Simulation summary

rev-vdW-DF2 run on AuCuSn₂ (101̄0) surface (space group P3̄m1, #164), slab thickness = 11.2 Å (remark: doubtful: it includes the strain energy of another functional's geometry) finished: surface energy = 0.81 J/m²
HSE06@PBE run on Zn₂SeTe (112̄0) surface (space group P3m1, #156), slab thickness = 8.4 Å finished: electron affinity = 3.45 eV
rSCAN run on TaRu₃ (space group Pm3̄m, #221), neutral Ru monovacancy, supercell of 32 atoms, under tantalum-rich conditions (remark: doubtful: it includes the strain energy of another functional's geometry) finished: formation energy = 2.22 eV
HSEsol run on In₃PAs₂ (110) surface (space group C222₁, #20), slab thickness = 5.7 Å finished: theoretical smallest direct gap = 1.702 eV [measured: bulk In3PAs2 (alloy, F-43m): band gap 0.7 eV (0 K, transmission edge and photoluminescence)]